{"formula": "orthorhombic titanium orthosilicate", "sg": "Cmmm", "case": "same cell size and shape as SnSiO₄", "xc": "HSE03", "calculated smallest direct gap [eV]": 2.256}
{"formula": "WHfC2", "sg": "P-6m2", "xc": "DFT (PBE)", "volume [Å³/atom]": 13.3}
{"formula": "cubic Ca₃Ga", "sg": "Fm-3m", "case": "P = 6 GPa", "xc": "DFT (r2SCAN)", "lattice constant a [Å]": 7.417, "density [g/cm³]": 3.092, "mean distance to the nearest neighbour [Å]": 3.212, "shortest distance from Ca to its first shell of neighbours [Å]": 3.212, "longest distance from Ca to its first shell of neighbours [Å]": 3.212, "change in volume [%]": -15.84}
{"formula": "orthorhombic SmLaRh₂Pt₂", "sg": "Imm2", "case": "-1.5% (001) biaxial strain", "xc": "DFT (PBEsol)", "longest distance from Sm to its first shell of neighbours [Å]": 3.298, "strain normal to the (001) plane [%]": 1.734}
{"formula": "NbMoSe₂Te₂", "case": "2D sheet", "xc": "DFT (PBE)", "density of states within about 0.2 eV of the Fermi level [states/eV per atom]": 0.826}
{"formula": "hexagonal NiSe", "sg": "P63/mmc", "case": "at 2.5 GPa", "experiment": "NiSe (P63/mmc) at ambient pressure: volume = 15.51 Å³/atom (diffraction)", "xc": "SCAN", "volume [Å³/atom]": 14.7}
{"formula": "trigonal GaYN₂", "sg": "P3m1", "xc": "PET-OMAD-S (machine-learned potential)", "remark": "without LO-TO splitting", "highest zone-center phonon frequency [cm-1]": 680}
{"formula": "hexagonal La₇Ni₃", "sg": "P6₃mc", "case": "+2% (10-10) biaxial strain", "xc": "MACE-MPA-0 (machine-learned potential)", "energy relative to the unstrained cell [meV/atom]": 3.531, "mean in-plane stress, positive in tension [GPa]": 0.982}